DFT results

[GGA-PBEsol] Ba-Pt-Zn-In compound BaPt₂Zn₃In₆ (P6/mmm): e-ph-limited resistivity at room temperature, minimised over current direction = 17.57 micro-ohm cm, ratio of the resistivity along the least conductive direction to that along the most conductive = 1.57, Ziman resistivity ρe-ph at T = 77 K = 4.93 micro-ohm cm, temperature coefficient of the phonon-limited resistivity at room temperature = 0.344 % per K, Drude relaxation time at room temperature = 14.5 fs, plasma frequency (PBEsol) = 3.82 eV
[r²SCAN] LaOsN2 (P4/mmm): e-ph-limited resistivity at room temperature, minimised over current direction = 8.87 micro-ohm cm, ratio of the resistivity along the least conductive direction to that along the most conductive = 5.06, r2SCAN electron-phonon resistivity at 77 K in the Ziman approximation = 1.90 micro-ohm cm, r2SCAN relative temperature coefficient of the electron-phonon resistivity, d(ln ρ)/dT, at room temperature = 0.395 % per K, r2SCAN Drude scattering time τ at room temperature = 10.2 fs, intraband plasma energy at the r2SCAN level = 6.30 eV
[GGA-PBEsol] copper sulfide (CuS) (Amm2): e-ph-limited resistivity at room temperature, minimised over current direction = 16.95 micro-ohm cm, ratio of the resistivity along the least conductive direction to that along the most conductive = 8.74, Ziman resistivity ρe-ph at T = 77 K = 4.56 micro-ohm cm, temperature coefficient of the phonon-limited resistivity at room temperature = 0.36 % per K, Drude relaxation time at room temperature = 16.8 fs, plasma frequency (PBEsol) = 3.41 eV [experiment: CuS (P63/mmc): plasma energy 4.02 eV (nanostructure, Drude fit)]
[GGA-PBEsol] Li2MgGa (F-43m): e-ph-limited resistivity at room temperature, minimised over current direction = 9.19 micro-ohm cm, ratio of the resistivity along the least conductive direction to that along the most conductive = 1.00, ρ(300 K) for 8 nm × 8 nm wire = 23.0 micro-ohm cm, density × phonon-limited electrical resistivity at room temperature = 24.1 μΩ cm g/cm³
[GGA-PBEsol] alpha-Ta₂C: e-ph-limited resistivity at room temperature, minimised over current direction = 12.94 micro-ohm cm, ratio of the resistivity along the least conductive direction to that along the most conductive = 1.23, ρ(300 K) for 8 nm × 8 nm wire = 40.7 micro-ohm cm
[GGA-PBEsol] La-Cd-Sn compound La₂Cd₃Sn (P3m1): e-ph-limited resistivity at room temperature, minimised over current direction = 41.67 micro-ohm cm, ratio of the resistivity along the least conductive direction to that along the most conductive = 2.82, Ziman resistivity ρe-ph at T = 77 K = 10.98 micro-ohm cm, temperature coefficient of the phonon-limited resistivity at room temperature = 0.34 % per K, Drude relaxation time at room temperature = 39.4 fs, plasma frequency (PBEsol) = 1.53 eV
[GGA-PBEsol] yttrium aluminum silicide (YAl₂Si₂) (P3̄m1): e-ph-limited resistivity at room temperature, minimised over current direction = 10.06 micro-ohm cm, ratio of the resistivity along the least conductive direction to that along the most conductive = 9.36, Ziman resistivity ρe-ph at T = 77 K = 1.82 micro-ohm cm, temperature coefficient of the phonon-limited resistivity at room temperature = 0.39 % per K, Drude relaxation time at room temperature = 15.6 fs, plasma frequency (PBEsol) = 4.68 eV
[GGA-PBEsol] Ta2ReTc (Fm-3m): e-ph-limited resistivity at room temperature, minimised over current direction = 3.94 micro-ohm cm, ratio of the resistivity along the least conductive direction to that along the most conductive = 1.00, Ziman resistivity ρe-ph at T = 77 K = 0.51 micro-ohm cm, temperature coefficient of the phonon-limited resistivity at room temperature = 0.372 % per K, Drude relaxation time at room temperature = 43.5 fs, plasma frequency (PBEsol) = 5.34 eV
[r²SCAN] hafnium silicide (HfSi) (Cmcm): e-ph-limited resistivity at room temperature, minimised over current direction = 10.51 micro-ohm cm, ratio of the resistivity along the least conductive direction to that along the most conductive = 1.27, r2SCAN electron-phonon resistivity at 77 K in the Ziman approximation = 1.57 micro-ohm cm, r2SCAN relative temperature coefficient of the electron-phonon resistivity, d(ln ρ)/dT, at room temperature = 0.39 % per K, r2SCAN Drude scattering time τ at room temperature = 26.8 fs, intraband plasma energy at the r2SCAN level = 3.87 eV
[r²SCAN] lithium platinum hydride (Li₂PtH₂) (I4/mmm): e-ph-limited resistivity at room temperature, minimised over current direction = 6.23 micro-ohm cm, ratio of the resistivity along the least conductive direction to that along the most conductive = 27.31, r2SCAN electron-phonon resistivity at 77 K in the Ziman approximation = 1.80 micro-ohm cm, r2SCAN relative temperature coefficient of the electron-phonon resistivity, d(ln ρ)/dT, at room temperature = 0.401 % per K, r2SCAN Drude scattering time τ at room temperature = 28.6 fs, intraband plasma energy at the r2SCAN level = 4.32 eV
[r²SCAN] CsCl-type OsHf: e-ph-limited resistivity at room temperature, minimised over current direction = 4.02 micro-ohm cm, ratio of the resistivity along the least conductive direction to that along the most conductive = 1.00, r2SCAN electron-phonon resistivity at 77 K in the Ziman approximation = 0.60 micro-ohm cm, r2SCAN relative temperature coefficient of the electron-phonon resistivity, d(ln ρ)/dT, at room temperature = 0.363 % per K, r2SCAN Drude scattering time τ at room temperature = 76.3 fs, intraband plasma energy at the r2SCAN level = 4.00 eV
[r²SCAN] calcium nickel palladium phosphide (CaNiPdP₂) (I4̄m2): e-ph-limited resistivity at room temperature, minimised over current direction = 12.12 micro-ohm cm, ratio of the resistivity along the least conductive direction to that along the most conductive = 2.35, r2SCAN electron-phonon resistivity at 77 K in the Ziman approximation = 3.17 micro-ohm cm, r2SCAN relative temperature coefficient of the electron-phonon resistivity, d(ln ρ)/dT, at room temperature = 0.37 % per K, r2SCAN Drude scattering time τ at room temperature = 10.8 fs, intraband plasma energy at the r2SCAN level = 4.80 eV
[GGA-PBEsol] ThAuGe (P3m1): e-ph-limited resistivity at room temperature, minimised over current direction = 53.10 micro-ohm cm, ratio of the resistivity along the least conductive direction to that along the most conductive = 1.66, Ziman resistivity ρe-ph at T = 77 K = 15.98 micro-ohm cm, temperature coefficient of the phonon-limited resistivity at room temperature = 0.34 % per K, Drude relaxation time at room temperature = 5.9 fs, plasma frequency (PBEsol) = 3.39 eV
[GGA-PBEsol] Ta-Pt compound TaPt₂ (Cmcm): e-ph-limited resistivity at room temperature, minimised over current direction = 19.04 micro-ohm cm, ratio of the resistivity along the least conductive direction to that along the most conductive = 1.61, ρ(300 K) for 8 nm × 8 nm wire = 36.6 micro-ohm cm
[GGA-PBEsol] magnesium titanium boride (Mg₃Ti₂B₁₀) (P6/mmm): e-ph-limited resistivity at room temperature, minimised over current direction = 5.95 micro-ohm cm, ratio of the resistivity along the least conductive direction to that along the most conductive = 4.84, Ziman resistivity ρe-ph at T = 77 K = 0.13 micro-ohm cm, temperature coefficient of the phonon-limited resistivity at room temperature = 0.637 % per K, Drude relaxation time at room temperature = 29.6 fs, plasma frequency (PBEsol) = 4.52 eV
[GGA-PBEsol] Ca2Pt2Al (Immm): e-ph-limited resistivity at room temperature, minimised over current direction = 6.91 micro-ohm cm, ratio of the resistivity along the least conductive direction to that along the most conductive = 3.69, Ziman resistivity ρe-ph at T = 77 K = 2.17 micro-ohm cm, temperature coefficient of the phonon-limited resistivity at room temperature = 0.36 % per K, Drude relaxation time at room temperature = 17.6 fs, plasma frequency (PBEsol) = 4.64 eV
[GGA-PBEsol] WGeSi (P4/nmm): e-ph-limited resistivity at room temperature, minimised over current direction = 9.74 micro-ohm cm, ratio of the resistivity along the least conductive direction to that along the most conductive = 1.35, Ziman resistivity ρe-ph at T = 77 K = 1.46 micro-ohm cm, temperature coefficient of the phonon-limited resistivity at room temperature = 0.39 % per K, Drude relaxation time at room temperature = 49.9 fs, plasma frequency (PBEsol) = 2.88 eV
[GGA-PBEsol] SrLaSe2 (P4/nmm): e-ph-limited resistivity at room temperature, minimised over current direction = 27.74 micro-ohm cm, ratio of the resistivity along the least conductive direction to that along the most conductive = 23.85, ρ(300 K) for 8 nm × 8 nm wire = 48.7 micro-ohm cm
[GGA-PBEsol] W-Ir-Zn compound W₂Ir₃Zn (P6̄m2): e-ph-limited resistivity at room temperature, minimised over current direction = 7.92 micro-ohm cm, ratio of the resistivity along the least conductive direction to that along the most conductive = 2.03, Ziman resistivity ρe-ph at T = 77 K = 1.39 micro-ohm cm, temperature coefficient of the phonon-limited resistivity at room temperature = 0.36 % per K, Drude relaxation time at room temperature = 14.1 fs, plasma frequency (PBEsol) = 6.04 eV
[r²SCAN] thorium rhodium boride (ThRh₂B₂) (I4/mmm): e-ph-limited resistivity at room temperature, minimised over current direction = 7.44 micro-ohm cm, ratio of the resistivity along the least conductive direction to that along the most conductive = 3.36, r2SCAN electron-phonon resistivity at 77 K in the Ziman approximation = 2.12 micro-ohm cm, r2SCAN relative temperature coefficient of the electron-phonon resistivity, d(ln ρ)/dT, at room temperature = 0.393 % per K, r2SCAN Drude scattering time τ at room temperature = 16.4 fs, intraband plasma energy at the r2SCAN level = 4.62 eV
[GGA-PBEsol] scandium thallium nitride (Sc₂TlN) (P6₃/mmc): e-ph-limited resistivity at room temperature, minimised over current direction = 12.66 micro-ohm cm, ratio of the resistivity along the least conductive direction to that along the most conductive = 7.47, Ziman resistivity ρe-ph at T = 77 K = 2.44 micro-ohm cm, temperature coefficient of the phonon-limited resistivity at room temperature = 0.39 % per K, Drude relaxation time at room temperature = 13.9 fs, plasma frequency (PBEsol) = 4.44 eV
[GGA-PBEsol] Ti2ZnB2 (Cmmm): e-ph-limited resistivity at room temperature, minimised over current direction = 11.84 micro-ohm cm, ratio of the resistivity along the least conductive direction to that along the most conductive = 1.65, Ziman resistivity ρe-ph at T = 77 K = 0.97 micro-ohm cm, temperature coefficient of the phonon-limited resistivity at room temperature = 0.47 % per K, Drude relaxation time at room temperature = 25.8 fs, plasma frequency (PBEsol) = 3.62 eV
[r²SCAN] cobalt nickel tin antimonide (CoNiSnSb) (P3m1): e-ph-limited resistivity at room temperature, minimised over current direction = 7.36 micro-ohm cm, ratio of the resistivity along the least conductive direction to that along the most conductive = 2.61, r2SCAN electron-phonon resistivity at 77 K in the Ziman approximation = 1.55 micro-ohm cm, r2SCAN relative temperature coefficient of the electron-phonon resistivity, d(ln ρ)/dT, at room temperature = 0.358 % per K, r2SCAN Drude scattering time τ at room temperature = 15.4 fs, intraband plasma energy at the r2SCAN level = 5.85 eV
[GGA-PBEsol] RhPd2CdPb2 (Cmmm): e-ph-limited resistivity at room temperature, minimised over current direction = 4.16 micro-ohm cm, ratio of the resistivity along the least conductive direction to that along the most conductive = 8.71, ρ(300 K) for 8 nm × 8 nm wire = 8.9 micro-ohm cm
[GGA-PBEsol] magnesium zirconium carbide (Mg₂Zr₂C) (P3̄m1): e-ph-limited resistivity at room temperature, minimised over current direction = 20.67 micro-ohm cm, ratio of the resistivity along the least conductive direction to that along the most conductive = 2.49, Ziman resistivity ρe-ph at T = 77 K = 3.22 micro-ohm cm, temperature coefficient of the phonon-limited resistivity at room temperature = 0.39 % per K, Drude relaxation time at room temperature = 16.4 fs, plasma frequency (PBEsol) = 3.40 eV
[GGA-PBEsol] Pd-Cd-Tl-Pb compound Pd₃CdTlPb (P6̄m2): e-ph-limited resistivity at room temperature, minimised over current direction = 6.19 micro-ohm cm, ratio of the resistivity along the least conductive direction to that along the most conductive = 5.11, ρ(300 K) for 8 nm × 8 nm wire = 11.5 micro-ohm cm
[GGA-PBEsol] rubidium scandium bismuth telluride (RbSc₃Bi₂Te₂) (R3̄m): e-ph-limited resistivity at room temperature, minimised over current direction = 39.47 micro-ohm cm, ratio of the resistivity along the least conductive direction to that along the most conductive = 10.59, Ziman resistivity ρe-ph at T = 77 K = 9.27 micro-ohm cm, temperature coefficient of the phonon-limited resistivity at room temperature = 0.36 % per K, Drude relaxation time at room temperature = 27.5 fs, plasma frequency (PBEsol) = 1.77 eV
[r²SCAN] Ti₃GeN₂ (R3m): e-ph-limited resistivity at room temperature, minimised over current direction = 45.25 micro-ohm cm, ratio of the resistivity along the least conductive direction to that along the most conductive = 1.22, r2SCAN electron-phonon resistivity at 77 K in the Ziman approximation = 3.76 micro-ohm cm, r2SCAN relative temperature coefficient of the electron-phonon resistivity, d(ln ρ)/dT, at room temperature = 0.44 % per K, r2SCAN Drude scattering time τ at room temperature = 9.2 fs, intraband plasma energy at the r2SCAN level = 3.33 eV
[GGA-PBEsol] Hf2TlC (P63/mmc): e-ph-limited resistivity at room temperature, minimised over current direction = 8.31 micro-ohm cm, ratio of the resistivity along the least conductive direction to that along the most conductive = 5.90, ρ(300 K) for 8 nm × 8 nm wire = 18.9 micro-ohm cm
[GGA-PBEsol] lithium copper silicide (Li₂CuSi₂) (I4₁/amd): e-ph-limited resistivity at room temperature, minimised over current direction = 9.86 micro-ohm cm, ratio of the resistivity along the least conductive direction to that along the most conductive = 1.44, Ziman resistivity ρe-ph at T = 77 K = 0.92 micro-ohm cm, temperature coefficient of the phonon-limited resistivity at room temperature = 0.42 % per K, Drude relaxation time at room temperature = 16.7 fs, plasma frequency (PBEsol) = 5.17 eV
[r²SCAN] ruthenium antimonide (RuSb) (Pnma): e-ph-limited resistivity at room temperature, minimised over current direction = 32.68 micro-ohm cm
[GGA-PBEsol] iridium phosphide (Ir₂P) (Fm3̄m): e-ph-limited resistivity at room temperature, minimised over current direction = 4.11 micro-ohm cm, ratio of the resistivity along the least conductive direction to that along the most conductive = 1.00, Ziman resistivity ρe-ph at T = 77 K = 0.69 micro-ohm cm, temperature coefficient of the phonon-limited resistivity at room temperature = 0.366 % per K, Drude relaxation time at room temperature = 19.4 fs, plasma frequency (PBEsol) = 7.83 eV